Computed values

## Li2Ge4O9 [Pca21, no. 29]
HSE06 results
unit cell dimension a: 15.96 angstrom
unit-cell edge length b: 4.641 angstrom
cell parameter along the c axis: 9.339 angstrom
density: 4.306 g/cc
average nearest-neighbor distance: 1.776 angstrom
experiment: a = 15.833, b = 4.625, c = 9.304 Å (90 K, diffraction, on the paper's own axes)

## Pt2In [P63/mmc], +2% biaxial strain in the (0001) plane
LDA (VWN) results
DOS near E_F (about ±0.2 eV): 0.393 states/eV per atom

## Ga7P2Bi4Sb [R3m]
HSE12s results
cell volume per atom: 28.0 Å³ per atom

## V2ZnO6 [C2, no. 5], -3% uniaxial strain along [100], other dimensions held
PBEsol results
remark: doubtful
longest center-to-vertex distance in the Zn coordination polyhedron: 1.962 angstrom

## Co2FeTi2 [Immm, no. 71]
PBEsol results
formation energy: -0.23 eV atom⁻¹

## LaRbO2 [R-3m, no. 166]
PBEsol results
density: 5.517 g/cc
average nearest-neighbor distance: 2.576 angstrom
unit cell dimension a: 3.711 angstrom
cell parameter along the c axis: 19.41 angstrom
avg. NN distance at the O site (3 neighbors): 2.445 angstrom
experiment: a = 3.739, c = 19.64 Å (diffraction)

## Zr5Sb4 [P63/mcm, no. 193], -1% biaxial strain in the (11-20) plane
r2SCAN results
cell volume per atom: 22.0 Å³ per atom

## 6H-Ta2Ba4O9 [P63/m, no. 176], -2.4% uniaxial strain along [1-100]
SevenNet-l3i5 (machine-learned potential) results
cell volume per atom: 18.2 Å³ per atom
experiment: unstrained Ta2Ba4O9 (P63/m): volume 17.83 Å³/atom (diffraction)

## TaNi2LuO6 [R3, no. 146]
PBEsol results
elastic constant C33: 239.1 GPa
elastic constant C44: 75.24 GPa
largest on-site spin moment: 1.391 μ_B
ν (Hill average): 0.336
polycrystalline P-wave velocity: 5.512 km s⁻¹
polycrystalline transverse sound velocity: 2.737 km s⁻¹

## Ag2SiTe3 [Imm2], -1.5% uniaxial strain along [100]
SCAN+rVV10 results
elastic strain energy: 0.799 meV/atom
uniaxial normal stress (compression negative): -0.597 GPa

## FeSc2Mg [P4/mmm, no. 123]
LDA results
cell volume per atom: 18.3 Å³ per atom

## SnCo4Fe8Ge3 [P-43m, no. 215]
r2SCAN results
formation energy: -0.05 eV atom⁻¹

## Al5In2P6As [R3m, no. 160]
PBEsol results
electron band mass: 0.34 m_e

## SrMoF6 [R-3m]
SevenNet-0 (machine-learned potential) results
remark: without LO-TO splitting
highest-frequency Γ mode without LO–TO splitting: 593 cm⁻¹

## HfPdAgAl [F-43m]
MS-PBEl results
DOS near E_F (about ±0.2 eV): 0.390 states/eV per atom
average Fermi velocity: 5.409 10⁵ m/s

## HgGeSe [Pmn21, no. 31], +2.4% biaxial strain in the (001) plane
r2SCAN results
remark: doubtful: it relaxed to a cell whose proportions differ from the given one's by over 8%
cell volume per atom: 28.8 Å³ per atom

## C4Br4S3 [P-1, no. 2]
HSE06+D3(BJ) results
electron band mass: 1.50 m_e

## RuCr2 [P-3m1, no. 164]
PBEsol results
remark: doubtful
bulk modulus K: 239 GPa

## Ga3Fe [P42/mnm, no. 136], +6.75% shear strain between [100] and [001]
PBEsol results
calculated energy gap: 0.31 eV

## LaAgIn5 [P4/mmm]
PET-MAD-S 1.6 (machine-learned potential) results
elastic constant C44: 16.66 GPa
ν (Hill average): 0.334
polycrystalline P-wave velocity: 3.132 km s⁻¹
polycrystalline transverse sound velocity: 1.565 km s⁻¹
Debye temperature from elastic constants: 177.2 K

## AuLa2LiO2Se2 [P-4m2, no. 115]
PBEsol results
remark: doubtful
average high-frequency dielectric constant: 7.998
zero-frequency electronic refractive index (directional average): 2.828

## MoZr2Mg [P4/mmm, no. 123]
HSE06 results
DOS near E_F (about ±0.2 eV): 0.687 states/eV per atom
average Fermi velocity: 4.364 10⁵ m/s

## C14H4S12 [P-1, no. 2]
r²SCAN+D3(BJ)-ATM results
calculated E_g (direct): 1.264 eV

## FeB-type HfSi
HSE06 results
bulk modulus K: 159 GPa